## triclinic ordered Hf$_{0.75}$Ti$_{0.25}$Se$_{2}$ (P1, no. 1)
HSE06 results
calculated bandgap: 0.98 eV

## tetragonal Cu$_{2}$GaScS$_{4}$ (I$\bar{4}$2m, no. 121)
LDA results
electron effective mass m*: 0.78 m₀

## monoclinic In$_{4}$AlSb$_{2}$P$_{3}$ (Cm, no. 8)
PBEsol results
polycrystalline shear modulus in the Voigt-Reuss-Hill approximation: 28.56 GPa
Hill-averaged Young's modulus: 73.57 GPa
maximum phonon frequency at Γ (simulation cell): 405.0 cm⁻¹
ΔH$_{mix}$ relative to In$_{4}$AlSb$_{5}$ (Imm2) and In$_{4}$AlP$_{5}$ (Imm2): 31.35 meV/atom
Poisson's ratio (Voigt–Reuss–Hill average): 0.288
empirically predicted hardness H$_{V}$: 4.313 GPa

## 2H-WS$_{2}$ (P6$_{3}$/mmc, no. 194), +2.25% shear strain between [11-20] and [0001]
rev-vdW-DF2 results
remark: without LO-TO splitting
ω$_{max}$(Γ): 432 cm⁻¹
measured: unstrained WS2 (P63/mmc): highest zone-centre phonon = 438.3 cm⁻¹ (powder, 300 K, infrared reflectance)

## trigonal VWSe$_{3}$Te (P3m1, no. 156)
r2SCAN+D3(BJ) results
atomic volume: 21.6 Å³ per atom

## hexagonal TiAuIn (P6$_{3}$/mmc, no. 194)
r²SCAN results
remark: doubtful: a missing or small moment may come from starting with too little spin, or none
direction-averaged ω$_{p}$: 4.121 eV
basal-plane Drude plasma energy ħω_p: 2.865 eV
intraband plasma energy for polarisation parallel to the c axis: 5.876 eV

## L10 NiPd
EAM (force field) results
atomic volume: 13.1 Å³ per atom

## Ag2RbPS4 (I-42m)
SOGGA results
incompressibility: 47 GPa